When NaBiS2 (space group I41/amd) (+2% isotropic strain within the (001) plane) is calculated with PBEsol, the length of lattice vector a is 5.734 angstrom, the c is 11.53 angstrom, the density is 5.189 g/cm³, the mean nearest-neighbour (NN) spacing is 2.807 angstrom, the min. Bi–1NN distance is 2.787 angstrom and the maximum distance from Bi to its first-shell neighbors is 2.868 angstrom.

We ran PBEsol on Cd5HgSe3Te3 (space group Cm) (uniaxially strained by +0.5% along [100]) and found that its length of lattice vector a is 7.755 angstrom, its lattice parameter b is 13.33 angstrom, its c is 7.729 angstrom, its density is 6.107 g/cm³, its mean nearest-neighbour (NN) spacing is 2.683 angstrom and its min. Te–1NN distance is 2.775 angstrom.

We ran r2SCAN on LiBiTi2O6 (space group R3) (+2% isotropic strain within the (0001) plane) and found that its length of lattice vector a is 5.491 angstrom, its c is 13.57 angstrom, its density is 5.730 g/cm³, its mean nearest-neighbour (NN) spacing is 1.932 angstrom, its min. Bi–1NN distance is 2.294 angstrom and its maximum distance from Bi to its first-shell neighbors is 2.468 angstrom.

We ran rVV10 on NbWMo2S8 (space group P-6m2) and found that its length of lattice vector a is 3.255 angstrom, its c is 24.71 angstrom, its density is 5.309 g/cm³ and its mean nearest-neighbour (NN) spacing is 2.454 angstrom.

When ordered Sc0.25In0.75N (space group Pm-3m) (uniaxially strained by -2.4% along [111]) is calculated with PBE, the length of lattice vector a is 4.647 angstrom, the density is 7.374 g/cm³, the mean nearest-neighbour (NN) spacing is 2.324 angstrom, the min. In–1NN distance is 2.324 angstrom, the maximum distance from In to its first-shell neighbors is 2.324 angstrom and the average strain perpendicular to the loading direction is 0.516 %.

We ran PBEsol on CSi7 (space group Cm) (+0.75% biaxial strain in the (001) plane) and found that its length of lattice vector a is 12.23 angstrom, its lattice parameter b is 3.655 angstrom, its c is 6.314 angstrom, its density is 2.497 g/cm³, its mean nearest-neighbour (NN) spacing is 2.135 angstrom and its min. C–1NN distance is 1.917 angstrom.

When ordered Hf0.25Zr0.75O2 (space group Pmm2) (-1.6% isotropic strain within the (100) plane) is calculated with PBE, the length of lattice vector a is 3.664 angstrom, the lattice parameter b is 7.117 angstrom, the c is 5.194 angstrom, the density is 7.113 g/cm³, the mean nearest-neighbour (NN) spacing is 2.074 angstrom and the min. Hf–1NN distance is 2.064 angstrom.

When ZrTiO4 (space group Pc) (-3.6% biaxial strain in the (010) plane) is calculated with LDA, the length of lattice vector a is 4.735 angstrom, the lattice parameter b is 5.118 angstrom, the c is 5.102 angstrom, the density is 5.490 g/cm³, the mean nearest-neighbour (NN) spacing is 1.913 angstrom and the min. Zr–1NN distance is 2.035 angstrom. Measurements on unstrained ZrTiO4 (orthorhombic, Pbcn) find a density of 5.15 g/cm³ (theoretical density from unit cell).

We ran r2SCAN on WMoRu5Ir (space group Amm2) and found that its length of lattice vector a is 4.346 angstrom, its lattice parameter b is 5.483 angstrom, its c is 9.487 angstrom, its density is 14.36 g/cm³ and its mean nearest-neighbour (NN) spacing is 2.681 angstrom.

When HfSnS4 (space group C2/m) is calculated with PBE+D3(BJ), the length of lattice vector a is 13.12 angstrom, the lattice parameter b is 3.624 angstrom, the c is 6.358 angstrom, the density is 5.284 g/cm³, the mean nearest-neighbour (NN) spacing is 2.549 angstrom and the β angle of the conventional unit cell is 117.8 degrees.

When ferroelectric LiNbO3 (space group R3c) (+0.75% isotropic strain within the (0001) plane) is calculated with PBE, the length of lattice vector a is 5.225 angstrom, the c is 13.95 angstrom, the density is 4.467 g/cm³, the mean nearest-neighbour (NN) spacing is 1.930 angstrom, the min. Nb–1NN distance is 1.886 angstrom and the maximum distance from Nb to its first-shell neighbors is 1.886 angstrom. In the lab, unstrained LiNbO3 (R3c) shows a = 5.148, c = 13.863 Å (hexagonal axes). In the lab, unstrained LiNbO3 (trigonal 3m, R3c) shows a density of 4.64 g/cm³ (single crystal).

When MgSnAs2 (space group R3m) (uniaxially strained by -3% along [0001]) is calculated with PBEsol, the length of lattice vector a is 4.315 angstrom, the c is 20.14 angstrom, the density is 4.492 g/cm³, the mean nearest-neighbour (NN) spacing is 2.564 angstrom, the min. Sn–1NN distance is 2.535 angstrom and the maximum distance from Sn to its first-shell neighbors is 2.718 angstrom.

We ran r2SCAN on a nanosheet of AlI3 and found that its length of lattice vector a is 7.009 angstrom, its mean nearest-neighbour (NN) spacing is 2.764 angstrom, its distance between the outermost atomic planes is 3.180 angstrom, its min. I–1NN distance is 2.764 angstrom and its maximum distance from I to its first-shell neighbors is 2.764 angstrom.

We ran PBE on Sr3ZrTi2O9 (space group P4/mmm) (+1.5% isotropic strain within the (001) plane) and found that its length of lattice vector a is 4.099 angstrom, its c is 11.93 angstrom, its density is 4.920 g/cm³, its mean nearest-neighbour (NN) spacing is 2.155 angstrom, its min. O–1NN distance is 1.914 angstrom and its maximum distance from O to its first-shell neighbors is 2.112 angstrom.

We ran PBE on LaYAl2O6 (space group Imm2) and found that its length of lattice vector a is 5.341 angstrom, its lattice parameter b is 7.552 angstrom, its c is 5.358 angstrom, its density is 5.805 g/cm³, its mean nearest-neighbour (NN) spacing is 1.998 angstrom and its min. O–1NN distance is 1.911 angstrom.

When AuSbAsI (space group R3m) is calculated with PBEsol, the length of lattice vector a is 3.941 angstrom, the c is 23.39 angstrom, the density is 8.243 g/cm³ and the mean nearest-neighbour (NN) spacing is 2.824 angstrom.

When Al3Ga3N4As2 (space group Amm2) is calculated with PBEsol, the length of lattice vector a is 4.025 angstrom, the lattice parameter b is 3.203 angstrom, the c is 27.48 angstrom, the density is 4.649 g/cm³, the mean nearest-neighbour (NN) spacing is 2.018 angstrom and the min. As–1NN distance is 2.432 angstrom.

When Hg3Bi2S2Cl8 (space group C2/m) is calculated with PBE+D3(BJ), the length of lattice vector a is 13.08 angstrom, the lattice parameter b is 7.454 angstrom, the c is 9.291 angstrom, the density is 5.660 g/cm³, the mean nearest-neighbour (NN) spacing is 2.604 angstrom and the β angle of the conventional unit cell is 117.6 degrees. Measurements on it find a = 12.938, b = 7.383, c = 9.261 Å (on the paper's own axes). Measurements on Hg3Bi2S2Cl8 (monoclinic) find a density of 5.744 g/cm³ (calculated from X-ray cell).

We ran PBE on Ba2SrTi3O9 (space group Cmmm) (-2.4% uniaxial strain along [010]) and found that its length of lattice vector a is 5.674 angstrom, its lattice parameter b is 16.52 angstrom, its c is 4.021 angstrom, its density is 5.726 g/cm³, its mean nearest-neighbour (NN) spacing is 2.132 angstrom and its min. Ba–1NN distance is 2.759 angstrom.

When V4CoSb2 (space group I4/mcm) is calculated with PBE, the length of lattice vector a is 9.984 angstrom and the c is 4.576 angstrom.

We ran PBE on IrCoNiSi6 (space group I4mm) (-3% biaxial strain in the (001) plane) and found that its length of lattice vector a is 3.753 angstrom, its c is 17.47 angstrom, its density is 6.454 g/cm³, its mean nearest-neighbour (NN) spacing is 2.338 angstrom, its min. Co–1NN distance is 2.300 angstrom and its maximum distance from Co to its first-shell neighbors is 2.331 angstrom.

When ordered Sn0.5Ge0.5 (space group P63mc) is calculated with PBEsol, the length of lattice vector a is 4.306 angstrom, the c is 7.085 angstrom, the density is 5.585 g/cm³, the mean nearest-neighbour (NN) spacing is 2.640 angstrom, the min. Sn–1NN distance is 2.640 angstrom and the maximum distance from Sn to its first-shell neighbors is 2.654 angstrom.

We ran rVV10 on SnTiS2Se2 (space group P3m1) and found that its length of lattice vector a is 3.687 angstrom, its c is 11.90 angstrom, its density is 4.606 g/cm³, its mean nearest-neighbour (NN) spacing is 2.587 angstrom, its min. Ti–1NN distance is 2.471 angstrom and its maximum distance from Ti to its first-shell neighbors is 2.641 angstrom.

When BaFe8Cd3 (space group I41/amd) is calculated with PBE, the length of lattice vector a is 11.12 angstrom and the c is 6.720 angstrom.

When NaTaN2 (space group R-3m) (+4.5% isotropic strain within the (0001) plane) is calculated with PBEsol, the length of lattice vector a is 3.251 angstrom, the c is 16.63 angstrom, the density is 7.592 g/cm³, the mean nearest-neighbour (NN) spacing is 2.247 angstrom, the min. Ta–1NN distance is 2.145 angstrom and the maximum distance from Ta to its first-shell neighbors is 2.145 angstrom. Experiment gives unstrained NaTaN2 (R-3m) a = 3.13, c = 17.013 Å (293 K, powder X-ray diffraction).

We ran PBEsol on CsInCl4 (space group P42/nmc) (-0.75% isotropic strain within the (001) plane) and found that its length of lattice vector a is 7.133 angstrom, its c is 8.774 angstrom, its density is 2.898 g/cm³, its mean nearest-neighbour (NN) spacing is 2.562 angstrom, its min. Cs–1NN distance is 3.551 angstrom and its maximum distance from Cs to its first-shell neighbors is 3.551 angstrom.

When ordered CuS0.5Se0.5 (space group P3m1) (+0.75% isotropic strain within the (0001) plane) is calculated with LDA, the length of lattice vector a is 3.813 angstrom, the c is 16.58 angstrom, the density is 5.682 g/cm³, the mean nearest-neighbour (NN) spacing is 2.252 angstrom, the min. Cu–1NN distance is 2.204 angstrom and the maximum distance from Cu to its first-shell neighbors is 2.345 angstrom.

We ran LDA on Ti3NiSi4 (space group Pm) (+0.5% uniaxial strain along [010]) and found that its length of lattice vector a is 4.906 angstrom, its lattice parameter b is 3.837 angstrom, its c is 5.886 angstrom, its density is 4.839 g/cm³, its mean nearest-neighbour (NN) spacing is 2.410 angstrom and its min. Ni–1NN distance is 2.257 angstrom.

We ran PBE on La2NiGe3 (space group P6/mmm) and found that its length of lattice vector a is 8.429 angstrom and its c is 4.357 angstrom.

When SrSi6N8 (space group Imm2) is calculated with PBEsol, the length of lattice vector a is 7.888 angstrom, the lattice parameter b is 9.301 angstrom, the c is 4.813 angstrom, the density is 3.463 g/cm³ and the mean nearest-neighbour (NN) spacing is 1.780 angstrom. Experiment gives it a = 7.855, b = 9.26, c = 4.801 Å (single crystal, single-crystal X-ray diffraction, on the paper's own axes).

We ran PBE on 24R-SiC and found that its length of lattice vector a is 3.095 angstrom, its c is 60.73 angstrom, its density is 3.171 g/cm³, its mean nearest-neighbour (NN) spacing is 1.895 angstrom and its shortest Si nearest-neighbor distance is 1.894 angstrom. Measurements on it find a = 3.079, c = 67.996 Å (27R, hexagonal axes). Measurements on SiC (hexagonal, P63mc) find a density of 3.17 g/cm³ (single crystal, specific gravity).

We ran PBEsol on ScCu2AlO4 (space group C2/m) (+1.5% biaxial strain in the (001) plane) and found that its length of lattice vector a is 11.58 angstrom, its lattice parameter b is 3.071 angstrom, its c is 5.248 angstrom, its density is 4.755 g/cm³, its mean nearest-neighbour (NN) spacing is 1.888 angstrom and its min. Al–1NN distance is 1.904 angstrom.